crystal & space group & case & theory & result & measured \\
\hline
Mn$_{2}$Ga$_{5}$ & P4/mbm, No. 127 & P = 12 GPa & revTPSS & density of states N(E) averaged over approximately E$_{F}$ ± 0.4 eV 0.421 states/eV per atom; spin polarization around the Fermi energy -23.53 %; maximum local spin moment 2.077 μ_B & Mn2Ga5 (P4/mbm) at ambient pressure: ordered moment 1.777 μB (for Mn, neutron diffraction) \\
dhcp Co & P6$_{3}$/mmc, No. 194 & non-spin-polarized & GGA-PBEsol & density of states N(E) averaged over approximately E$_{F}$ ± 0.4 eV 2.303 states/eV per atom; energy relative to the ferromagnetically initialized state 152.5 meV per Co atom & - \\
Lu$_{9}$ZnGa$_{2}$ & Cmmm, No. 65 & - & optPBE-vdW & density of states N(E) averaged over approximately E$_{F}$ ± 0.4 eV 1.013 states/eV per atom & - \\
Ni$_{2}$TeSe$_{3}$ & Pm, No. 6 & - & rev-vdW-DF2 & density of states N(E) averaged over approximately E$_{F}$ ± 0.4 eV 0.524 states/eV per atom & - \\
Au$_{4}$In$_{3}$Sb & Fmmm, No. 69 & - & r²SCAN & density of states N(E) averaged over approximately E$_{F}$ ± 0.4 eV 0.377 states/eV per atom & - \\
BaCaMnCoO$_{5}$ & I4/mmm, No. 139 & under uniaxial strain of +2% in the [001] direction & r²SCAN & density of states N(E) averaged over approximately E$_{F}$ ± 0.4 eV 0.220 states/eV per atom; spin polarization around the Fermi energy -56.05 %; maximum local spin moment 3.343 μ_B; strain-induced change in total energy 0.771 meV/atom; σ$_{uniaxial}$ (tensile > 0) 2.080 GPa & - \\
NbCo$_{2}$ & P6$_{3}$/mmc, No. 194 & - & r²SCAN & density of states N(E) averaged over approximately E$_{F}$ ± 0.4 eV 1.317 states/eV per atom; spin polarization around the Fermi energy -11.71 %; maximum local spin moment 1.498 μ_B & - \\
Ti$_{3}$Au$_{3}$Zn$_{3}$Al$_{2}$Ga & P-1, No. 2 & - & GGA-PBEsol & density of states N(E) averaged over approximately E$_{F}$ ± 0.4 eV 0.591 states/eV per atom & - \\
Zr$_{5}$Se$_{8}$Te$_{2}$ & P3m1, No. 156 & (0001) in-plane biaxial strain of -1% & r²SCAN+rVV10 & density of states N(E) averaged over approximately E$_{F}$ ± 0.4 eV 0.200 states/eV per atom; strain-induced change in total energy 2.311 meV/atom; mean in-plane normal stress in the tension-positive convention -1.312 GPa & - \\
Ti3Ni4Ge2Si2 & Immm & -1% biaxial strain in the (001) plane & r²SCAN & density of states N(E) averaged over approximately E$_{F}$ ± 0.4 eV 0.512 states/eV per atom; strain-induced change in total energy 3.289 meV/atom; mean in-plane normal stress in the tension-positive convention -3.830 GPa & - \\
Sr$_{3}$TiAl$_{2}$O$_{9}$ & P-3m1, No. 164 & under uniaxial strain of +2% in the [0001] direction & GGA-PBEsol & density of states N(E) averaged over approximately E$_{F}$ ± 0.4 eV 0.559 states/eV per atom; strain-induced change in total energy 3.271 meV/atom; σ$_{uniaxial}$ (tensile > 0) 4.884 GPa & - \\
Ga3Al3N4P2 & P3m1 & -4.5% uniaxial strain along [11-20], other dimensions held & BEEF-vdW & density of states N(E) averaged over approximately E$_{F}$ ± 0.4 eV 0.079 states/eV per atom & - \\
Ti$_{2}$SiMoC$_{4}$ & P3m1, No. 156 & (0001) in-plane biaxial strain of -2% & r²SCAN & density of states N(E) averaged over approximately E$_{F}$ ± 0.4 eV 0.348 states/eV per atom; strain-induced change in total energy 10.69 meV/atom; mean in-plane normal stress in the tension-positive convention -7.075 GPa & - \\
NaLaNiCuAs$_{2}$ & P-6m2, No. 187 & (0001) in-plane biaxial strain of +0.8% & r²SCAN & density of states N(E) averaged over approximately E$_{F}$ ± 0.4 eV 0.524 states/eV per atom; strain-induced change in total energy 1.606 meV/atom; mean in-plane normal stress in the tension-positive convention 1.554 GPa & - \\
TaSn$_{3}$SSe$_{7}$ & P3m1, No. 156 & +1% equibiaxial strain in (0001), other strain components zero & SCAN & density of states N(E) averaged over approximately E$_{F}$ ± 0.4 eV 0.217 states/eV per atom & - \\
In2Se & Pnnm & - & HLE17 & density of states N(E) averaged over approximately E$_{F}$ ± 0.4 eV 0.274 states/eV per atom & - \\